DFT results

monoclinic FeMn3O8Si2 in P2_1
functional: PBE+U
largest local magnetic moment (spin contribution): 4.640 μ_B

trigonal AgCl6CrCs2 in P-3m1, +2% strain applied along the [11-20] axis
functional: PBE
largest local magnetic moment (spin contribution): 2.867 μ_B
strain energy: 0.469 meV atom⁻¹
σ (uniaxial, tension positive): 0.310 GPa

trigonal Ag2F5OV in P3_1
functional: r2SCAN
largest local magnetic moment (spin contribution): 0.000 μ_B

hexagonal BaMnS3 in P6_3/mmc, FM ordering
functional: r2SCAN
largest local magnetic moment (spin contribution): 3.194 μ_B

tetragonal CoO3Sb in P4mm, (001)-plane biaxial strain: +1.6%, cell clamped out of plane
functional: rev-vdW-DF2
largest local magnetic moment (spin contribution): 2.570 μ_B
strain energy: 4.536 meV atom⁻¹
avg. in-plane stress (+ = tension): 3.817 GPa

orthorhombic As2K2NaNi in Ibam
functional: PBE
largest local magnetic moment (spin contribution): 0.000 μ_B

orthorhombic BiMn2O7Y in Imma
functional: r2SCAN
largest local magnetic moment (spin contribution): 2.980 μ_B

EuBaHfTiO6 in F-43m, -2% biaxial strain in the (001) plane
functional: PBE
largest local magnetic moment (spin contribution): 6.567 μ_B
strain energy: 13.01 meV atom⁻¹
avg. in-plane stress (+ = tension): -7.771 GPa

monoclinic Ba2O15SrV6 in C2
functional: PBE+U
largest local magnetic moment (spin contribution): 1.000 μ_B

cubic Li5O8V4 in F-43m
functional: PW91
remark: not the ground state
largest local magnetic moment (spin contribution): 1.934 μ_B

orthorhombic F7MnTlZr in Cmcm
functional: PBE+U
largest local magnetic moment (spin contribution): 4.690 μ_B

monoclinic chromium(II,III) fluoride (Cr2F5) in C2/c, FM ordering
functional: LDA
largest local magnetic moment (spin contribution): 3.297 μ_B
experimental value: Cr2F5 (C2/c): ordered moment = 2.66 μB (for Cr, 2 K, neutron powder diffraction)

orthorhombic Mn4NaO7Sb in Cmc2_1
functional: r2SCAN
largest local magnetic moment (spin contribution): 4.440 μ_B

orthorhombic vanadium(III) oxychloride (VOCl) in Pmmn
functional: rev-vdW-DF2
largest local magnetic moment (spin contribution): 1.866 μ_B
experimental value: ordered moment = 1.48 μB (orthorhombic, for V, 4 K)

trigonal AlCoF6Tl in P321
functional: r2SCAN
largest local magnetic moment (spin contribution): 2.790 μ_B

tetragonal Al4Ni15V in P4/mmm
functional: PBE
largest local magnetic moment (spin contribution): 0.270 μ_B